barium strontium niobium oxide (Ba3SrNb2O9) [P-3m1, #164], (0001)-plane biaxial strain: +2.4% by r²SCAN => volume 16.0 Å³/atom; vs observed: unstrained Ba3SrNb2O9 (P63/mmc): volume = 16.33 Å³/atom (diffraction)
indium gallium aluminum phosphide (InGa2AlP4) [P3m1, #156], at the lattice parameters of InGa2AlAs4 by GGA-PBEsol (remark: without LO-TO splitting) => top optical phonon 385 cm-1
MnAu5 [P-62m], at 6 GPa by r²SCAN (remark: without LO-TO splitting) => top optical phonon 178 cm-1
strontium gallium silicide (SrGa3Si) [I4mm, #107] by GGA-PBEsol (remark: without LO-TO splitting) => top optical phonon 330 cm-1